Simulation summary

Ag-Al-In compound AgAlIn2 (Amm2, No. 38)
functional: DFT-PBEsol
cell volume per atom: 21.4 Å³ per atom

Ge4Si3C (P3m1, No. 156)
functional: DFT (LDA)
cell volume per atom: 18.3 Å³ per atom

Ag2CdSnSe4 (silver cadmium tin selenide) (Pm, No. 6)
functional: DFT-PBEsol
cell volume per atom: 27.3 Å³ per atom

Ta-Cu-Ga compound TaCuGa2 (P4/mmm, No. 123)
functional: PET-OMAD-S (machine-learned potential)
cell volume per atom: 14.4 Å³ per atom

MgSnF6 (Fm-3m)
functional: PET-MAD-S 1.6+D3(BJ) (machine-learned potential)
cell volume per atom: 15.2 Å³ per atom

GaAl3N3P (Amm2, No. 38), at 1.5 GPa
functional: vdW-DF3-opt2
cell volume per atom: 12.8 Å³ per atom

RbGaSbH (P3m1, No. 156)
functional: DFT-r2SCAN
cell volume per atom: 26.4 Å³ per atom

Ag2ZnSiO4 (I-42m)
functional: MACE-MPA-0 (machine-learned potential)
cell volume per atom: 13.5 Å³ per atom
experiment: Ag2ZnSiO4 (Pc): volume = 12.98 Å³/atom (diffraction)